Simulation summary

SiGe5N8 (I-4)
functional: GGA-PBEsol
shear modulus (Hill average): 106.4 GPa
Young's modulus (Hill average): 271.9 GPa
highest zone-centre vibration of the computed cell: 864.9 cm⁻¹
energy of mixing from Ge3N4 and Si3N4 in the I-43d structure: 3.112 meV/atom
Poisson's ratio (Hill average): 0.277
Vickers hardness (empirical estimate): 16.07 GPa

In<sub>5</sub>Al<sub>3</sub>Te<sub>8</sub> (C2)
functional: GGA-PBEsol
volume: 29.6 Å³ per atom

Sr2CaF6 (P-3m1), (11-20) surface, 3.9 Å film
functional: HSE06@PBE
calculated band gap: 7.90 eV

Ba<sub>4</sub>Si<sub>7</sub>Ge (C2)
functional: GGA-PBEsol
density of states within about 0.4 eV of the Fermi level: 0.329 states/eV per atom
energy of mixing from BaGe2 and BaSi2 in the I41/amd structure: 1.215 meV/atom

Al<sub>4</sub>PAs<sub>3</sub> (Pmm2), Pb<sub>Al</sub> (next to 4 As), on 1 of 16 sublattice sites
functional: GGA-PBEsol
lattice constant a: 4.009 Å
lattice constant b: 8.030 Å
lattice constant c: 5.669 Å
mean distance from the doped site to its 4 nearest neighbours: 2.733 Å
change in volume per atom: 2.186 %

filled skutterudite LaFe<sub>4</sub>Sb<sub>12</sub>
functional: GGA-PBEsol
largest spin moment on one atom: 0.243 μB

Zn<sub>5</sub>Se<sub>3</sub>Te<sub>2</sub>(100) surface (Imm2), slab thickness = 4.1 Å
functional: HSE06@PBE
calculated band gap: 3.32 eV

wurtzite AlAs (P63mc), (10-10) surface, 14.0 Å film
functional: r²SCAN
ionization energy: 5.59 eV
expt.: AlAs (F-43m): ionisation energy = 6 eV

Ni
functional: GGA-PBEsol
volume: 10.4 Å³ per atom
expt.: volume = 10.94 Å³/atom (diffraction)

NbSiC<sub>2</sub> (P3m1), Zr<sub>Nb</sub>, on 1 of 9 sublattice sites
functional: GGA-PBE
remark: doubtful: it includes the strain energy of another functional's geometry
substitution energy: -0.49 eV

β-Sn<sub>3</sub>N<sub>4</sub>(0001) surface (P6<sub>3</sub>/m), slab thickness = 5.2 Å
functional: GGA-PBEsol
surface energy: 1.72 J/m²

SiGe (Cm), Bi substituting for Ge (site 3 of 6), 1 in 18
functional: MACE-MPA-0 (machine-learned potential)
substitution energy: 0.93 eV

Cd<sub>2</sub>GeSiO<sub>6</sub> (R3)
functional: DFT-LDA
electron effective mass: 0.23 electron masses

CoNiSi2 (Pmn21), (100) surface, 7.9 Å film
functional: GGA-PBE
mean distance to the nearest neighbour: 2.237 Å
distance between the film's outermost nuclei: 6.136 Å
shortest distance between two atoms: 2.190 Å

rhombohedral AgSbTe<sub>2</sub>, Te<sub>Ag</sub><sup>0</sup>, 28-atom cell, μ<sub>i</sub> = μ<sub>i</sub>(pure element)
functional: GGA-PBEsol
formation energy: 0.59 eV

Lu2Si3N4O3 (P-421m)
functional: GGA-PBE
formation energy: -2.00 eV per atom

NaAgF<sub>2</sub> (Pm)
functional: SevenNet-l3i5 (machine-learned potential)
formation energy: -1.89 eV per atom

W<sub>4</sub>MoC<sub>5</sub> (Cm), V<sub>C</sub><sup>0</sup> (site 4 of 5), cell size N<sub>atoms</sub> = 30
functional: GGA-PBEsol
density of states within about 0.4 eV of the Fermi level: 0.251 states/eV per atom

In<sub>5</sub>GaAl<sub>2</sub>P<sub>8</sub> (Amm2)
functional: PET-OMat-S (machine-learned potential)
formation energy: -0.34 eV per atom

Al<sub>5</sub>In<sub>3</sub>P<sub>3</sub>As<sub>2</sub>Sb<sub>3</sub> (Pm)
functional: DFT-LDA
remark: doubtful: it includes the strain energy of another functional's geometry
formation energy: -0.24 eV per atom

CuPt-ordered InAlP<sub>2</sub>(11-20) surface (R3m), slab thickness = 6.0 Å
functional: PBE+D3(BJ)
calculated smallest direct gap: 0.621 eV
expt.: In0.5Al0.5P (zincblende random alloy, F-43m): smallest direct gap = 2.6 eV (film, low-temperature optical absorption)

HfZrN<sub>2</sub>(100) surface (Pmmn), slab thickness = 4.7 Å
functional: GGA-PBEsol
surface energy: 2.81 J/m²

r-BN, two-dimensional structure, 4-layer stack
functional: HSE06@PBE
calculated band gap: 5.37 eV
expt.: BN (R3m): optical gap = 6.15 eV (film, 1 layer, 4 K, deep-UV reflectance contrast)

IrRh<sub>4</sub>Al<sub>5</sub> (P4/m), V<sub>Rh</sub><sup>0</sup>, 30-atom cell, μ<sub>i</sub> = μ<sub>i</sub>(pure element)
functional: PET-OMat-S (machine-learned potential)
formation energy: 2.11 eV

Zn<sub>2</sub>TeS (P-4m2)
functional: PET-MAD-S 1.6+D3(BJ) (machine-learned potential)
volume: 23.4 Å³ per atom

Si<sub>3</sub>Ge(010) surface (Imm2), slab thickness 6.4 Å, H-passivated
functional: DFT-LDA
electron affinity: 3.93 eV

WC-type MoN (P-6m2), (11-20) surface, 7.2 Å film
functional: GGA-PBE
surface energy: 1.92 J/m²

ZnCd2Hg3S3Te3 (Cm), (010) surface, 6.5 Å film
functional: r²SCAN
surface energy: 0.26 J/m²

C15 ZrW<sub>2</sub>, V<sub>Zr</sub><sup>0</sup>, cell size N<sub>atoms</sub> = 24
functional: SCAN
density of states within about 0.4 eV of the Fermi level: 0.735 states/eV per atom

Al<sub>2</sub>SnSiO<sub>7</sub> (Cm)
functional: rigid-ion Morse (force field)
volume: 11.1 Å³ per atom

half-Heusler LiCdAs (F-43m)
functional: PET-MAD-S 1.6 (machine-learned potential)
volume: 20.5 Å³ per atom

In<sub>4</sub>AlGa<sub>3</sub>P<sub>8</sub> (P3m1)
functional: GGA-PBEsol
formation energy: -0.29 eV per atom